First-principles data

When InCu$_{3}$ [Pm$\bar{3}$m, #221] is calculated with PBEsol (remark: without LO-TO splitting), the highest optical phonon frequency at Γ is 213 cm^-1.

When Co [Fm-3m] is calculated with revPBE, the mean atomic volume is 11 Å³ per atom. In the lab, it shows a volume of 11.13 Å³/atom (diffraction).